Task: estimate the GGA-PBE result for Cr5CuGe3 (P63/mcm).
Answer: lattice constant a 7.407 Å and lattice constant c 4.990 Å

Q: What does WC give for MgY2Ge2 (P4/mbm) (remark: doubtful: it includes the strain energy of another functional's geometry)?
A: The energy of formation is -0.8 eV/atom.

Q: What does GGA-PBEsol give for AgBiS2 (silver bismuth sulfide) (R-3m, rhombohedral) (uniaxial strain ∥ [11-20]: +3.6%) (remark: without LO-TO splitting)?
A: The top optical phonon is 249 cm-1.

Task: estimate the GGA-PBEsol result for SnGeSiO6 (P2, monoclinic).
Answer: mean electron mass 0.47 m_e

Task: estimate the PET-OMat-S (machine-learned potential) result for NbTiN2 (P-6m2, hexagonal).
Answer: elastic constant C44 154.6 GPa, Poisson's ratio (Hill average) 0.228, longitudinal speed of sound in a polycrystal 8.905 km/s, transverse speed of sound in a polycrystal 5.285 km/s and elastic Debye temperature 795.9 K

Q: What does GGA-PBEsol give for rhombohedral double perovskite Ba2BiTaO6 (+2.4% (10-10) biaxial strain)?
A: The lattice constant c is 15.00 Å, the shortest distance from O to its first shell of neighbours is 1.995 Å and the longest distance from O to its first shell of neighbours is 2.011 Å.

Q: What does B3LYP give for Pb2ZrTiO6 (PZT 50/50) (P4mm, tetragonal)?
A: The computed smallest direct gap is 4.598 eV.

Task: estimate the r²SCAN result for TaHg3 (Pm-3m, cubic).
Answer: volume 20 Å³/atom

Task: estimate the PET-OMAD-S (machine-learned potential) result for TaWC2 (Fd-3m, cubic).
Answer: volume 11 Å³/atom

Q: What does GGA-PBEsol give for GeSi5N8 (I-4) (remark: doubtful: it includes the strain energy of another functional's geometry)?
A: The energy of formation is -0.9 eV/atom.

Task: estimate the GGA-PBE result for an ultrathin sheet of TaSe2 (tantalum diselenide) (-2% equibiaxial in-plane strain).
Answer: lowest optical phonon at the zone centre (negative if imaginary) 129.3 cm⁻¹

Task: estimate the GFN1-xTB (tight binding) result for In4PAs2Sb (R3m, rhombohedral) (-1.5% (0001) biaxial strain).
Answer: volume 29 Å³/atom

Task: estimate the r²SCAN result for Rb2InVF6 (P-1).
Answer: net moment 0.2 μB/atom

Task: estimate the GGA-PBEsol result for TiSiGeNbO8 (I-4m2, tetragonal).
Answer: net moment 0.1 μB/atom

Q: What does SevenNet-0+D3(BJ) (machine-learned potential) give for spinel zinc thioaluminate?
A: The volume is 18 Å³/atom.
Measurements on ZnAl2S4 (Fd-3m) find a volume of 17.88 Å³/atom (diffraction).

Q: What does GW (G0W0@PBE) give for B2S2Te (I4_1md, tetragonal)?
A: The computed smallest direct gap is 2.818 eV.

Q: What does GGA-PBEsol give for Ga5AlAs6 (P-4m2, tetragonal) (6 GPa) (remark: doubtful)?
A: The mean electron mass is 0.09 m_e.

Q: What does rev-vdW-DF2 give for an ultrathin sheet of WSe2 (tungsten diselenide)?
A: The electron affinity is 3.6 eV.

Q: What does DFT-LDA give for PbCd3Se4 (Cm, monoclinic) (ε_biax = +2.4% in the (100) plane, all other strains zero)?
A: The mean distance to the nearest neighbour is 2.659 Å, the shortest distance from Cd to its first shell of neighbours is 2.597 Å and the longest distance from Cd to its first shell of neighbours is 2.806 Å.

Q: What does r2SCAN+D3(BJ) give for WSSe (R3m)?
A: The volume is 19 Å³/atom.

Q: What does GGA-PBE give for SnO2 (tin dioxide) (P4_2/mnm, tetragonal) (with the lattice vectors of WO2)?
A: The lowest optical phonon at the zone centre (negative if imaginary) is -84.04 cm⁻¹.

Task: estimate the GGA-PBEsol result for Mg2CdPb (F-43m, cubic).
Answer: energy of formation 0.0 eV/atom

Q: What does GGA-PBE give for Li3Fe3NbO8 (R-3m, rhombohedral) (uniaxial strain ∥ [0001]: +1.5%)?
A: The volume is 11 Å³/atom.

Q: What does AM05 give for ordered PtGe0.5Si0.5 (P2_1/m, monoclinic) (+0.5% (001) biaxial strain)?
A: The volume is 16 Å³/atom.

Task: estimate the HSE06@PBE result for GaAlAsSb (P3m1, trigonal) (-1% (0001) biaxial strain).
Answer: computed smallest direct gap 0.972 eV

Q: What does GGA-PBE give for an ultrathin sheet of MoSe2 (molybdenum diselenide)?
A: The electron affinity is 3.9 eV.

Task: estimate the DFT-LDA result for LiBiPb2O6 (P4/mmm, tetragonal) (remark: doubtful: it includes the strain energy of another functional's geometry).
Answer: energy of formation -1.1 eV/atom

Task: estimate the GGA-PBEsol result for MgPd2Sn2 (P4/nmm) (on the lattice of EuPd2Sn2).
Answer: mean distance to the nearest neighbour 2.664 Å and mean distance from the Mg site to its 16 nearest neighbours 3.491 Å

Task: estimate the r²SCAN result for ordered Mg0.25Zn0.75O (P3m1, trigonal) (ε_biax = +1.6% in the (0001) plane, all other strains zero).
Answer: mean electron mass 0.24 m_e

Task: estimate the PBE0@PBE result for Ta2O5 (tantala) (Pmm2, orthorhombic).
Answer: computed band gap 4.5 eV
In the lab, Ta2O5 (phase not stated) shows a band gap of 4.0 eV.

Q: What does GGA-PBEsol give for B2 iron monoaluminide (-1.2% (001) biaxial strain)?
A: The volume is 11 Å³/atom.
Experiment gives unstrained FeAl (Pm-3m) a volume of 12.32 Å³/atom (diffraction).

Q: What does SevenNet-0 (machine-learned potential) give for ScAl3O6 (R3, rhombohedral)?
A: The elastic constant C44 is 104.3 GPa, the Poisson's ratio (Hill average) is 0.277, the longitudinal speed of sound in a polycrystal is 9.414 km/s, the transverse speed of sound in a polycrystal is 5.232 km/s and the elastic Debye temperature is 820.5 K.